Computed values

Compound	Symmetry	System	Functional	Remark	Result	measured
ordered W$_{0.5}$Mo$_{0.5}$Se$_{2}$	P$\bar{6}$m2	neutral tungsten-site vacancy, 24-atom cell, from the pure elements	PET-OMat-S (machine-learned potential)	doubtful: it includes the strain energy of another functional's geometry	E$_{f}$ 4.11 eV	-
Ba$_{4}$KSb$_{3}$O	I4/mcm	-	HSEsol	-	calculated widest DOS gap near the Fermi level E$_{F}$ 1.652 eV; calculated energy gap between occupied and unoccupied states 1.652 eV	-
InAlHgS$_{2}$Se$_{2}$	C2	antimony substitutional on mercury, 1 in 5	PET-OMat-S (machine-learned potential)	-	substitution energy E$_{sub}$ 0.87 eV	-
Bi$_{2}$LaLi$_{3}$	-	film, in (10$\bar{1}$0) orientation,, about 12 Å thick, with Ag for the outermost Li	hybrid DFT (HSE06)	doubtful: the step to a band edge, which was taken from another method's bands, may not hold here	calculated lowest direct bandgap 0.483 eV	-
Al$_{12}$NbTaTi$_{2}$	Pmmm	-	DFT (r2SCAN)	-	N(E) within ~0.4 eV of E$_{F}$ 0.289 states/eV per atom	-
NbHfS$_{4}$	P2/m	-	PBE+D3(BJ)	-	avg. interlayer spacing 5.722 Å	-
Hg$_{2}$Rb	Imma	(100) facet, 8.0 Å film	DFT (PBEsol)	-	E$_{surf}$ 0.26 J m⁻²	-
AuPt	R$\bar{3}$m	(10$\bar{1}$0) facet, 6.5 Å film	DFT (PBE)	doubtful: it includes the strain energy of another functional's geometry	E$_{surf}$ 1.20 J m⁻²	-
CdSiCTe	P3m1	-	DFT (PBEsol)	-	N(E) within ~0.4 eV of E$_{F}$ 0.261 states/eV per atom	-
ordered MoS$_{0.75}$Te$_{1.25}$	Cm	neutral tellurium-site vacancy (site 2 of 5), 24-atom cell, from the pure elements	DFT-LDA	doubtful: it includes the strain energy of another functional's geometry	E$_{f}$ 2.97 eV	-
AlGa2As3	I-4m2	-	PET-MAD-S 1.6 (machine-learned potential)	-	average volume per atom 22.9 Å³/atom	-
ordered NbAs$_{0.5}$P$_{0.5}$	Imm2	(100) facet, 10.0 Å film	DFT-LDA	-	average nearest-neighbor distance 2.469 Å; slab thickness between the outermost nuclei 8.558 Å; minimum distance between any two atoms 2.350 Å	-
BiCa$_{6}$SiN$_{2}$	Fm$\bar{3}$m	-	r2SCAN+rVV10	-	N(E) within ~0.4 eV of E$_{F}$ 0.510 states/eV per atom	-
β-GaSe	P63/mmc	-	HSE06@PBE	-	calculated lowest direct bandgap 1.563 eV	smallest direct gap = 1.97 eV (powder, diffuse reflectance)
InAlSnGeO$_{6}$	R3	-	DFT-LDA	-	calculated band-gap energy 1.33 eV	-
B20 CoSi	P213	-	HSE03	-	calculated band-gap energy 0.00 eV	-